Calculated properties

wurtzite copper(I) chloride [P6$_{3}$mc], uniaxially strained by +2% along [1$\bar{1}$00] by PW91 -> V/N 20.0 A^3/atom [measured: unstrained CuCl (P63mc): volume = 21.25 Å³/atom (diffraction)]
AlGaO$_{3}$ [Pm$\bar{3}$m] by r2SCAN+rVV10 -> DOS within ~0.2 eV of E$_{F}$ 0.353 states/eV per atom
BrI$_{5}$Rb$_{2}$Si [I4mm] by r²SCAN (remark: without LO-TO splitting) -> highest-frequency Γ mode without LO–TO splitting 309 cm-1
zinc-blende GeSi by GGA-PBE -> mass per unit volume 3.809 g cm⁻³, average nearest-neighbor distance 2.425 Å, a-axis lattice constant 5.600 Å, mean Si-site bond distance (CN = 4) 2.425 Å
Br$_{4}$Cl$_{2}$LaSc [Pm], uniaxially strained by -0.75% along [001] by DFT-LDA (remark: doubtful: the cell may not be fully relaxed) -> computed direct gap E$_{g}$,dir 2.233 eV
Co$_{2}$HfMoSi$_{2}$ [Pmc2$_{1}$] by GGA-PBE -> E$_{f}$ -0.70 eV/atom
spinel CdO$_{4}$Rh$_{2}$ by GGA-PBEsol -> E$_{f}$ -0.88 eV/atom
P$_{2}$RuZn [R3m], +1.6% (0001) biaxial strain by GGA-PBE -> DOS within ~0.2 eV of E$_{F}$ 0.779 states/eV per atom, average v$_{F}$ 3.432 10⁵ m/s
Al$_{4}$Ga$_{4}$N$_{7}$P [Cm], +2.4% (010) biaxial strain by MACE-MPA-0+D3(BJ) (machine-learned potential) -> V/N 12.4 A^3/atom
In4AsSb3 [P3m1] by PET-OMat-S (machine-learned potential) -> E$_{f}$ -0.13 eV/atom
S$_{3}$SeW$_{2}$, sheet, uniaxial Δa/a$_{0}$ = +2%, with a the shortest lattice vector by HSE (remark: doubtful) -> ionization potential 5.77 eV
Ga$_{3}$Hf$_{3}$In$_{2}$ [P$\bar{6}$m2] by PET-OMat-S (machine-learned potential) -> min. optical phonon freq. at Γ (imag. as negative) 57.75 cm-1
BNi$_{6}$Si$_{2}$ [P$\bar{6}$2m], +0.5% (0001) biaxial strain by GGA-PBE -> computed energy band gap 0.00 eV
TaNbCN [Pm] by GGA-PBEsol -> V/N 13.3 A^3/atom
MoAsI [R3m], +2% uniaxial strain along [1-100] by PBE+D3(BJ) -> a-axis lattice constant 3.452 Å, c-axis length 18.97 Å, mass per unit volume 7.671 g cm⁻³, average nearest-neighbor distance 2.621 Å, min. As–1NN distance 2.554 Å, maximum first-shell As–neighbour separation r$_{max}$ 2.566 Å
Zn2SnHfO6 [R3] by HSEsol -> computed direct gap E$_{g}$,dir 4.168 eV
OsAl2 [I4/mmm], +1.6% biaxial strain in the (001) plane by HSE06+D3(BJ)+SOC -> computed direct gap E$_{g}$,dir 1.823 eV
CdSe$_{3}$Te$_{3}$Zn$_{5}$ [P3m1] by r2SCAN+rVV10 -> E$_{f}$ -0.62 eV/atom
sodium octafluoroprotactinate(V) (Na$_{3}$PaF$_{8}$) [I4/mmm] by GGA-PBEsol -> low-frequency dielectric constant 6.8
cubic diamond (carbon), ε$_{biax}$ = +2% in the (001) plane, all other strains zero by r²SCAN -> computed energy band gap 3.72 eV [measured: unstrained C (diamond, Fd-3m): band gap = 5.33 eV]
Ge$_{2}$NiRu [P2$_{1}$], ε$_{biax}$ = +3% in the (010) plane, all other strains zero by GGA-PBE (remark: doubtful) -> DOS within ~0.2 eV of E$_{F}$ 0.236 states/eV per atom
GeN$_{8}$Si$_{4}$Sn [Pm] by GGA-PBE -> conduction-band effective mass 0.44 m_e
AsB$_{3}$GaPSb$_{2}$ [Pm] by r²SCAN -> V/N 17.4 A^3/atom
ramsdellite MnO2 [Pnma], -1.5% biaxial strain in the (001) plane by GGA-PBE -> V/N 10.1 A^3/atom [measured: unstrained MnO2 (Pnma): volume = 9.87 Å³/atom (diffraction)]